formula	symmetry	case	functional	remark	result	observed
rock-salt PbTe	Fm-3m	-	WC+SOC	doubtful: the gap is so narrow that the bands may be crossed or inverted	computed band-gap energy 0.1 eV	band gap = 0.3 eV (298 K)
rock salt lead sulphide	-	at a pressure of 3 GPa	LDA	-	volume 24 Å3/atom	PbS (Fm-3m) at ambient pressure: volume = 25.98 Å³/atom (200 K, diffraction)
quartz (silicon dioxide)	P3121, no. 152	biaxially strained by +2% in the (0001) plane	PBEsol	without LO-TO splitting	highest optical phonon frequency at Γ 1147 cm⁻¹	unstrained SiO2 (P3221): highest zone-centre phonon = 1157 cm⁻¹ (1.5 K, infrared reflectivity fit)
rock salt niobium(IV) carbide	Fm-3m, no. 225	biaxially strained by +1.6% in the (111) plane	PBEsol	-	electron-phonon resistivity at 300 K 20 μΩ cm	unstrained NbC (NaCl type, Fm-3m): resistivity = 34 μΩ cm
elemental gallium-I	-	sheared by +5.4% between the [010] and [001] axes	LDA	-	electronic density of states near the Fermi level (within about 0.2 eV) 0.214 states/eV per atom; average Fermi velocity 7.926 10⁵ m/s; E_strained − E_unstrained 7.624 meV/atom; σ_shear 2.444 GPa	-
alpha-trilithium antimonide	-	-	PBE	-	harmonic mean of the directional hole effective masses 0.432 m0	-
VNbCN	R3m	on the lattice of TiNbCN	PBE	-	electronic density of states near the Fermi level (within about 0.2 eV) 0.446 states/eV per atom; average Fermi velocity 4.420 10⁵ m/s	-
fluorite-type cobalt disilicide	-	at a pressure of 10 GPa	r²SCAN	-	electron-phonon resistivity at 300 K 8 μΩ cm	CoSi2 (Fm-3m) at ambient pressure: resistivity = 15 μΩ cm (single crystal, 298 K, high residual resistivity from defects)
AgSn	P-3m1, no. 164	-	LDA	-	volume 21 Å3/atom	-
WHfC2	P-6m2, no. 187	-	r²SCAN	-	product of resistivity and electron mean free path in the ab plane 14.69 10⁻¹⁶ Ω m²; ρ × λ parallel to the c axis 7.235 10⁻¹⁶ Ω m²	-
tantalum metal (Ta)	Im-3m, no. 229	at a pressure of 12 GPa	PBE	-	volume 17 Å3/atom	Ta (Im-3m) at ambient pressure: volume = 18.01 Å³/atom (diffraction)
ordered Na0.5Li0.5Br	P4/mmm, no. 123	-	PBEsol	-	shear modulus (VRH average) 14.60 GPa; isotropic Young's modulus in the Voigt–Reuss–Hill (VRH) scheme 36.55 GPa; largest normal-mode wavenumber at the simulation cell's Brillouin-zone center 193.2 cm⁻¹; alloy formation enthalpy from the Fm-3m parent compounds NaBr and LiBr 32.49 meV/atom; Poisson's ratio (Voigt–Reuss–Hill average) 0.252; isotropic aggregate V_P 3.605 km s⁻¹	-